r²SCAN+rVV10 run on Th2SbN2 [I4/mmm] finished: formation energy = -1.8 eV/atom
r²SCAN+DMFT at 600 K with J = 0.6 eV and a fixed double counting, paramagnetic, with an assumed rate for phonons run on Fe4Pd5 [I4/mmm], j: 0.6, double counting: fixed, bands: r2scan, kelvin: 600 finished: paramagnetic ρ_DMFT(600 K) = 91 μΩ-cm, thermopower S (DMFT, PM phase, 600 K) = -5 μV/K
PBEsol, with HSE06's band energies run on MgBeSn2P4 [I-4] finished: p-type weighted mobility μp(md*/m0)^(3/2) = 100 cm²/Vs, in-plane hole mobility (ab plane of a tetragonal, trigonal or hexagonal crystal) = 200 cm²/Vs
r2SCAN run on Mn3GeN [I4/mcm] finished: formation energy = -0.4 eV/atom
Boltzmann equation in r²SCAN+rVV10 run on CdBe4Te5 [I-4], temperature: 300 finished: average lattice thermal conductivity at 300 K from the Boltzmann transport equation with r2SCAN = 11.57 W/m·K, lattice thermal conductivity along the least conductive direction at 300 K (BTE, r2SCAN) = 11.16 W/m·K, ratio of maximum to minimum directional lattice thermal conductivity at 300 K from the Boltzmann transport equation with the r2SCAN functional = 1.06, r2SCAN BTE mode-averaged phonon linewidth normalized by frequency at 300 K = 0.57 %, relative coherence contribution to the lattice thermal conductivity at 300 K (BTE, r2SCAN) = 0.70 %
r2SCAN run on beta-Ca2SiO4 [P21/c], (100) surface finished: ionisation energy = 6.1 eV
r2SCAN run on ordered Mg0.5Cd0.5Se0.5S0.5 [Pna21] finished: K0 = 55 GPa
the Boltzmann equation for a metal (r²SCAN, scaled by Ziman's formula, with PBEsol's spin-orbit correction) run on YPt7Si2 [I4/mmm] finished: phonon-limited resistivity at 77 K from the Ziman formula (r2SCAN, including any spin-orbit correction) = 2.10 μΩ-cm
r²SCAN, from the optical spectrum run on Ag2Pd14Te9 [I4/m] finished: Drude plasma frequency = 2.32 eV
r2SCAN run on Cu13Al3 [P4/mmm] finished: mean linear thermal expansion coefficient at 300 K within the full quasi-harmonic approximation (r2SCAN) = 16.0 ppm/K, r²SCAN fraction of the positive part of CTE(300 K) compensated by modes with γi < 0 = 0.00 %
r2SCAN run on B-type Y2O3 finished: K0 = 154 GPa; vs observed: bulk modulus 159 GPa (powder, pressure-volume equation of state)
r²SCAN, from the optical spectrum run on MnAl2 [I4/mmm] finished: Drude plasma frequency = 4.65 eV